hafnium(IV) selenide (space group P3̄m1), selenium-site bromine (Br_Se), under -0.75% of biaxial strain in the (0001) plane, 12.5% Br | PBE+D3(BJ) | cell parameter a 3.687 Å | lattice parameter c 6.160 Å | mean distance between the dopant and its 3 nearest neighbours 2.771 Å | relative variation of the volume per atom 1.036 %
15R-carborundum, carbon-site germanium (Ge_C) (site 1 of 5), 1 in 20 | DFT (PBEsol) | cell parameter a 3.120 Å | lattice parameter c 38.32 Å | mean distance between the dopant and its 4 nearest neighbours 2.154 Å | relative variation of the volume per atom 4.054 %
wurtzite indium monoantimonide | r2SCAN meta-GGA | cell parameter a 4.624 Å | lattice parameter c 7.612 Å | theoretical density 5.574 g cm⁻³ | average nearest-neighbor distance 2.837 Å | minimum atomic pair distance r_min 2.837 Å [measured: InSb (P63mc): a = 4.571, c = 7.522 Å (nanostructure, X-ray diffraction); InSb (cubic, F-43m): density 5.775 g/cm³ (300 K)]
MnCoPd₃Pt₃ (space group P4̄m2), palladium-site copper (Cu_Pd) (next to 4 Co, 4 Pd and 4 Pt), 16.7% Cu | DFT (PBEsol) | cell parameter a 3.835 Å | lattice parameter c 7.591 Å | mean distance between the dopant and its 12 nearest neighbours 2.666 Å | relative variation of the volume per atom -1.262 %
Si₅CGe₄ (space group I4̄m2) | DFT (PBE) | cell parameter a 3.775 Å | lattice parameter c 26.90 Å
hafnium titanate (space group P4̄2₁m) | DFT-LDA | cell parameter a 4.666 Å | lattice parameter c 6.112 Å
mercury(II) selenide, film, in (110) orientation,, about 9 Å thick | DFT (PBEsol) | cell parameter a 4.346 Å | unit-cell parameter b 6.146 Å | average nearest-neighbor distance 2.594 Å | thickness d from the bottommost to the topmost atom 6.953 Å
Ta₃V₃B₄ (space group P2/m), boron-site nitrogen (N_B) (site 1 of 2), 25% N | r2SCAN meta-GGA | cell parameter a 5.961 Å | unit-cell parameter b 3.129 Å | lattice parameter c 5.942 Å | average distance from the dopant atom to the nearest neighboring atom 2.137 Å | relative variation of the volume per atom -1.819 %
hafnium(IV) oxide, film, in (001) orientation,, about 8 Å thick | DFT (PBEsol) | cell parameter a 5.078 Å | unit-cell parameter b 5.157 Å | average nearest-neighbor distance 1.987 Å | thickness d from the bottommost to the topmost atom 7.191 Å
CdHg₂Te₃ (space group P3m1), tellurium-site antimony (Sb_Te) (next to 1 Cd and 3 Hg), 1 in 12 | r2SCAN meta-GGA | cell parameter a 4.629 Å | lattice parameter c 11.40 Å | mean distance between the dopant and its 4 nearest neighbours 2.745 Å | relative variation of the volume per atom -0.664 %
SrCuOS (space group Pm), sulfur-site arsenic (As_S) (next to 1 Cu), 1 in 8 | DFT-LDA | cell parameter a 6.485 Å | unit-cell parameter b 3.282 Å | lattice parameter c 6.441 Å | average distance from the dopant atom to the nearest neighboring atom 2.278 Å | relative variation of the volume per atom 0.071 %
In₂GaAlN₄ (space group Pm) | DFT (PBE) | cell parameter a 5.469 Å | unit-cell parameter b 3.350 Å | lattice parameter c 5.865 Å
Pd₄SiGe₃ (space group P2₁/m) | DFT (PBEsol) (remark: doubtful: the k-mesh, or the interpolation on it, may be too coarse) | cell parameter a 5.719 Å | unit-cell parameter b 3.497 Å
ZrNi₄Zn (space group F4̄3m) | DFT (PBEsol) | cell parameter a 6.683 Å [measured: a = 6.792 Å (powder, X-ray diffraction)]
Pt₂GeSi (space group P4mm) | DFT (PBEsol) | cell parameter a 3.464 Å | lattice parameter c 4.998 Å
Al₃V₂As₃ (space group R32) | DFT (PBEsol) | cell parameter a 6.843 Å | lattice parameter c 9.059 Å
germanium carbide (space group Cm), germanium-site aluminum (Al_Ge) (site 5 of 5), 1 in 15 | r2SCAN meta-GGA | cell parameter a 5.592 Å | unit-cell parameter b 3.229 Å | lattice parameter c 13.36 Å | mean distance between the dopant and its 4 nearest neighbours 2.002 Å | relative variation of the volume per atom 0.165 %
Si₂GeSn (space group P4̄m2), tin-site gallium (Ga_Sn), under +2% of biaxial strain in the (001) plane, 1 in 8 | DFT (PBEsol) | cell parameter a 4.156 Å | lattice parameter c 5.651 Å | mean distance between the dopant and its 4 nearest neighbours 2.436 Å | relative variation of the volume per atom -0.844 %
TaWSi₂C₄ (space group P3m1), carbon-site nitrogen (N_C) (next to 3 Si and 1 Ta), 1 in 16 | r2SCAN meta-GGA | cell parameter a 3.147 Å | lattice parameter c 11.05 Å | mean distance between the dopant and its 4 nearest neighbours 1.990 Å | relative variation of the volume per atom -0.691 %
RbLaO₂ (space group R3̄m), oxygen-site nitrogen (N_O), 1 in 14 | DFT (PBE) | cell parameter a 3.768 Å | lattice parameter c 19.82 Å | mean distance between the dopant and its 3 nearest neighbours 2.589 Å | relative variation of the volume per atom 0.724 %
copper, aluminum substitutional (Al_Cu), 1 in 27 | r2SCAN meta-GGA | cell parameter a 3.590 Å | mean distance between the dopant and its 12 nearest neighbours 2.548 Å | relative variation of the volume per atom 0.949 %
Nb3S2O2 (space group Pm) | DFT (PBE) | cell parameter a 8.979 Å | unit-cell parameter b 3.165 Å | lattice parameter c 9.117 Å | conventional-cell β 113.9 deg
RuTi (space group R3̄m) | DFT (PBEsol) | cell parameter a 4.304 Å | lattice parameter c 5.277 Å | theoretical density 8.764 g cm⁻³ | average nearest-neighbor distance 2.636 Å | mean separation ⟨d⟩ between titanium and its 8 closest neighbors 2.637 Å
TiMoS4 (space group P-6m2) | PBE+D3(BJ) | cell parameter a 3.219 Å | lattice parameter c 11.85 Å